Calculated properties

an optimally tuned hybrid (PBE-based) run on Ga2Te3 in Cc finished: tuned SR EXX fraction = 30.7 %, spread Ω of the Wannier function used in the optimal tuning = 3.38 Å²
r2SCAN+rVV10 run on LaCuTeS in P21/c, neutral Cu vacancy, Cu-rich finished: defect formation enthalpy ΔH_f = 0.34 eV
DFT-r2SCAN run on Zr5NiGe3 in P63/mcm, (10-10) surface plane, NM calculation finished: E_vac − E_F = 4.16 eV
r2SCAN+rVV10 run on BiAuS2 in P21/m finished: magnetic moment = 0.00 μB per atom
DFT-r2SCAN run on rock-salt ThC in Fm-3m finished: magnetic moment = 0.00 μB per atom
DFT-r2SCAN run on AgZn2Al2 in R-3m finished: elastic shear modulus = 39 GPa, Young modulus = 104 GPa
r2SCAN+D4 run on Ge2Te3 in C2/m finished: mass density = 4.84 g/cm3, energy above the convex hull of competing phases = 41 meV atom⁻¹
DFT-HSE06 run on AuGeSiP3 in Cm finished: formation energy = -0.10 eV per atom
a fit to the RPA's screening (on r2SCAN's bands) run on MgBeSn2P4 in I-4 finished: range-separation parameter μ = 1.20 Å⁻¹
DFT-r2SCAN run on TlO(OH) in Pmn21 finished: magnetic moment = 0.00 μB per atom
r2SCAN+rVV10 run on Cu16Mg8RhGe7Te32 in I-42m finished: bulk modulus B_0 = 53 GPa
DFT-r2SCAN run on Pr2InGe2 in P4/mbm finished: elastic shear modulus = 37 GPa, Young modulus = 94 GPa
DFT-PBEsol run on Ba7TiO2(O2)7 in Cm finished: computed minimum direct band gap = 2.54 eV
an estimate of Ce³⁺'s light (PBEsol ΔSCF and a learned potential's force constants, scaled to measurement) run on CaCO3 in P-1 finished: predicted energy of the 5d–4f luminescence of Ce³⁺ = 3.41 eV
HSE06+D3 run on Ag2GeTe2S in Cmc21 finished: atomic volume = 26.5 Å^3/atom
DFT-r2SCAN run on NdTh2Pd2Si4 in C2/m, V_Th⁰ defect, thorium-rich environment finished: defect formation enthalpy ΔH_f = 4.79 eV